Simulation summary

cobalt oxyfluoride (Pnma), no spin
functional: r²SCAN+U
volume: 9.4 Å³/atom

Te2O3F2 (P-1)
functional: r²SCAN+rVV10
formation energy: -1.57 eV/atom

ferric oxide (P2_1/m)
functional: r²SCAN+U
volume: 11.8 Å³/atom
measured: Fe2O3 (R-3c): volume 10.06 Å³/atom (diffraction)

FeAlO2(OH)2 (Fdd2)
functional: r²SCAN+U
largest atomic moment: 3.94 μB
magnetisation: 0.00 T
lead of parallel spins over the best other order: -128.1 meV per magnetic atom

CdNa2Ge2S6 (Fdd2)
functional: r²SCAN+rVV10
density: 3.18 g/cm³
energy above competing phases: 15 meV/atom
cohesive energy: 3.54 eV/atom
measured: CdNa2Ge2S6 (monoclinic, Cc): density 3.121 g/cm³ (calculated from X-ray cell)

cadmium cyanamide (R-3m)
functional: r²SCANh
formation energy: -0.02 eV/atom

Fe3CoO6 (R3)
functional: r²SCAN+U
volume: 9.8 Å³/atom

TlMgSc (P6_3/mmc)
functional: r²SCAN
bulk modulus: 63 GPa